Calculated properties

1. KMgSb (P4/nmm), in the unit cell of KMgBi: r2SCAN meta-GGA calculated band gap 1.66 eV
2. orthorhombic tridymite (SiO2) (C222_1): HSE06 hybrid DFT calculated band gap 7.34 eV; vs experiment: SiO2 (phase not stated): band gap = 9.0 eV (indirect)
3. Cd2BiTaO6 (R-3), -3% biaxial strain in the (0001) plane, other dimensions held: DFT (PBEsol) calculated band gap 1.91 eV
4. ScBP2 (P-3m1), at 5 GPa: DFT (PBEsol) calculated band gap 0.00 eV
5. HfMn2 (P63/mmc), +2% biaxial strain in the (11-20) plane: DFT-LDA calculated band gap 0.00 eV
6. Zn2SSe (P3m1): HSE06@PBE calculated band gap 2.35 eV
7. delafossite AgAlO2 (R-3m): DFT (PBE) calculated band gap 0.80 eV; vs experiment: optical gap = 3.6 eV (powder, diffuse reflectance)
8. ScGaN2 (P-4m2): MS2 calculated band gap 2.01 eV
9. In2Ga3AuBi6 (P3m1): PBE+D3(BJ) calculated band gap 0.00 eV
10. Ta3V (Cmmm): DFT (PBEsol) calculated band gap 0.00 eV
11. WSSe (Cm), +1.6% biaxial strain parallel to (100), zero out-of-plane strain: GFN1-xTB (tight binding) calculated band gap 1.26 eV; vs experiment: WSSe (P3m1): optical gap = 1.84 eV (film, 1 layer, photoluminescence band centre)
12. HgBrI (P-4m2): GW (G₀W₀@PBE) calculated band gap 1.66 eV; vs experiment: HgBrI (alloy, Cmc21): band gap = 2.7 eV (approximate absorption edge from UV-vis diffuse reflectance)